- PbSb2O6-type strontium metaantimonate [P3̄1m]: r2SCANh theoretical band gap 4.73 eV; vs experiment: band gap = 5.0 eV (powder, optical)
- (112̄0) NaPrPb surface [P6₃/mmc]: DFT-r2SCAN work function 3.15 eV
- NaLuMgMoO6 [P21]: DFT-r2SCAN density 6.16 g/cm³, energy above competing phases 16 meV/atom, cohesive energy 5.77 eV/atom
- GaV₂O₆ [Cm]: r2SCAN+U density 3.97 g/cm³, energy above competing phases 79 meV/atom
- natisite-type Na₂TiGeO₅: strained cells' levels (r2SCAN, without spin-orbit coupling) holes' deformation potential 2.0 eV
- (011) Ag₂HgGeTeSe₃ surface [P1]: DFT-r2SCAN (remark: perhaps lowered by a distortion) surface energy 0.24 J/m2
- NiAsSe [P213]: r2SCAN+rVV10, with independent particles film's extinction coefficient k at 248 nm 2.33, film's refractive index n at 248 nm 1.85
- Zn₂TeSe [R3m]: Boltzmann equation in r2SCAN share of the lattice thermal conductivity that is tunnelling between modes at 300 K by the Boltzmann equation in r2SCAN 0.66 %, ratio of the best direction's lattice thermal conductivity to the worst's at 300 K by the Boltzmann equation in r2SCAN 1.05, lattice thermal conductivity in its worst direction at 300 K by the Boltzmann equation in r2SCAN 10.89 W/(m K), mean width of the phonons, as a share of their frequency, at 300 K by the Boltzmann equation in r2SCAN 1.05 %, mean lattice thermal conductivity in r2SCAN at 300 K 11.22 W/(m K)
- KLa₂NbO₆ [C2/m]: HSE06, of the electrons alone, at long wavelengths birefringence 0.036, refractive index 1.911
- Ga₂GeO₅ [P1̄]: a fit to the RPA's screening (on r2SCAN's bands) inverse range of the screening 1.45 Å⁻¹
- trigonal iridium ditelluride: vdW-DF-cx volume 24.0 Å³/atom; vs experiment: IrTe2 (C2): volume = 23.77 Å³/atom (100 K, diffraction)
- (102̄) Tl₂HfSeS₂ surface [P2₁/m]: r2SCAN+rVV10 surface energy 0.29 J/m2
- NaAsTeO₆ [P3̄1c], temperature: 300: DFT-HSE06 lattice thermal conductivity along c at 300 K by the Boltzmann equation in HSE06 1.28 W/(m K)
- Cu₆AlGe [Pmm2]: DFT-r2SCAN width of the hyperbolic range of photon energy 0.00 eV, chroma C* 15, lightness L* 75, redness a* 12, yellowness b* -10, least plasma energy over polarisations 6.61 eV
- Sr4GeN4 [P21/c], (001) surface: DFT-r2SCAN ionization energy 1.92 eV
- BiSbTe₂S [R3m]: DFT-r2SCAN bulk modulus 21 GPa
- filled skutterudite KCo₄Sb₁₂: DFT-r2SCAN volume 22.5 Å³/atom
- (010) Ca₂LaRh surface [Cmcm]: DFT-r2SCAN work function 2.90 eV
- BaAg₂SiS₄ [I4̄2m]: r2SCAN+rVV10 (remark: without LO-TO splitting) top optical phonon 515 cm-1
- Ti₂VO₅ [C2/c]: HSE06, on the structure from r2SCAN+U, of the electrons alone, at long wavelengths refractive index in HSE06 2.890, birefringence in HSE06 0.713
- SrGa₂B₂O₇ [Cmcm]: DFT-HSE06 theoretical least direct gap 6.11 eV
- Ba₃V₄O₁₃ [C2/c]: Boltzmann equation in r2SCAN mean width of the phonons, as a share of their frequency, at 300 K by the Boltzmann equation in r2SCAN 11.53 %
- Ag₂HgSiTeS₃ [Cm]: DFT-HSE06 theoretical band gap 1.10 eV
- MgNi₄Al₃ [R3̄m]: DFT-r2SCAN ratio of the second-greatest to the greatest of the three principal plasma energies 1, share of sunlight that a flat surface absorbs 37 %, transmittance of daylight through a film 10 nm thick 41.9 %, plasmonic quality −ε1/ε2 at 555 nm 0.00, reflectance at 555 nm 39 %, contrast of the reflectance between polarisations at 555 nm 0 points